crystal & space group & case & functional & remark & result & measured \\
\hline
tetragonal Ge$_2$ZrHfO$_6$ & P4/mmm & - & PBE & doubtful & orientationally averaged effective hole mass (harmonic average) 1.665 mₑ & - \\
Al3Mn & Pm-3m & - & PBEsol & - & bulk elastic modulus 117 GPa & - \\
PtNi3Ge4 & Pm & +2.25% biaxial strain in the (100) plane, other dimensions held & MACE-MPA-0 (machine-learned potential) & - & strain-induced change in total energy 10.24 meV atom⁻¹; ⟨σ$_∥$⟩ (tension positive) 4.705 GPa & - \\
cubic perovskite barium titanate & - & - & revTPSS & - & modulus of rigidity (Hill average) 116.8 GPa; Young's modulus (Voigt–Reuss–Hill average) 286.2 GPa; elastic stiffness c11 313.1 GPa; elastic stiffness c12 104.1 GPa; elastic stiffness c44 125.8 GPa & Young's modulus = 120 GPa (cubic, ceramic, above Tc), C11 = 214 GPa (cubic), C12 = 140 GPa (cubic), C44 = 108 GPa (cubic, single crystal, paraelectric phase); BaTiO3 (P4mm): shear modulus = 38 GPa (ceramic, 298 K, about 99% dense, ultrasonic) \\
orthorhombic SnF$_2$Br$_2$ & Cmmm & biaxially strained by +2.4% in the (010) plane & r²SCAN+D3(BJ) & - & electron effective mass 0.44 mₑ & - \\
trigonal AuAsTe$_2$ & P3m1 & - & SevenNet-0 (machine-learned potential) & doubtful: it relaxed to a cell whose proportions differ from the given one's by over 8% & lowest zone-center optical phonon frequency (negative if imaginary) 31.06 cm-1 & - \\
tetragonal Ba$_2$WTeO$_8$ & I$\bar{4}$ & - & LAK & - & electron effective mass 0.89 mₑ & - \\
trigonal ordered AlSe$_{0.625}$S$_{0.375}$ & P3m1 & using the Ga$_8$Se$_5$S$_3$ cell parameters & PBE+D3(BJ) & - & calculated bandgap 1.02 eV & - \\
tetragonal IrCr$_2$O$_6$ & P4$_2$/mnm & - & PBE+U & - & average volume per atom 10.6 Å³ per atom & - \\
Al4P3N & Amm2 & - & MACE-MPA-0 (machine-learned potential) & - & E$_f$ -0.67 eV per atom & - \\
orthorhombic In$_3$P$_2$As & Pmm2 & under biaxial strain of +2% in the (001) plane, other dimensions fixed & GFN1-xTB (tight binding) & - & strain-induced change in total energy 8.573 meV atom⁻¹; ⟨σ$_∥$⟩ (tension positive) 2.436 GPa & - \\
orthorhombic Ti$_2$ZnSn & Pmmm & at 1.5 GPa & r²SCAN+rVV10 & - & average volume per atom 16.7 Å³ per atom & - \\
tetragonal yttrium scandate (YScO$_3$) & I4/mcm & - & PBE & doubtful: it includes the strain energy of another functional's geometry & energy relative to the R$\bar{3}$c phase 108.9 meV atom⁻¹ & - \\
orthorhombic bismuth sulfide (Bi$_2$S$_3$) & Pnma & using the Bi$_2$Se$_3$ cell parameters & PBE & - & electron effective mass 0.37 mₑ & - \\
monoclinic Mg$_6$ZnO$_7$ & C2/m & biaxially strained by -1% in the (100) plane & PBEsol & - & electron effective mass 0.34 mₑ & - \\
tetragonal RuCo$_2$PdSi$_8$ & P4/mmm & at 2 GPa & PBE & - & electronic DOS in a window of about ±0.4 eV centered on the Fermi energy 0.325 states/eV per atom & - \\
AlGaAs2 & P-4m2 & - & PBEsol & - & lowest zone-center optical phonon frequency (negative if imaginary) 58.16 cm-1 & - \\
orthorhombic CaCl2 & Pnnm & +2% biaxial strain in the (100) plane & MS2 & - & calculated bandgap 6.16 eV & unstrained CaCl2 (Pnnm): band gap = 10.5 eV (single crystal, XPS and quantum yield) \\
orthorhombic strontium zirconate & Pnma & - & MACE-MPA-0 (machine-learned potential) & - & average volume per atom 14.4 Å³ per atom & volume = 13.79 Å³/atom (diffraction) \\
orthorhombic Ir$_3$Co$_5$ & Cmm2 & - & PW91 & - & net magnetization 0.74 μ_B/atom & - \\
cubic Pb$_2$SnZrO$_6$ & Fm$\bar{3}$m & - & r2SCAN & doubtful & orientationally averaged effective hole mass (harmonic average) 0.818 mₑ & - \\
orthorhombic ordered MoGe$_{0.5}$Si$_{1.5}$ & Amm2 & +1.6% [100] uniaxial strain, lateral dimensions fixed & SevenNet-0 (machine-learned potential) & - & strain-induced change in total energy 2.660 meV atom⁻¹; uniaxial stress (tension positive) 3.733 GPa & - \\
w-BN & P63mc & +1.6% biaxial strain in the (11-20) plane & PBEsol & - & orientationally averaged effective hole mass (harmonic average) 0.684 mₑ; strain-induced change in total energy 9.162 meV atom⁻¹; ⟨σ$_∥$⟩ (tension positive) 15.64 GPa & - \\
tetragonal aluminum niobate (AlNbO$_4$) & P$\bar{4}$m2 & at 20 GPa & PBEsol & - & average volume per atom 9.0 Å³ per atom & - \\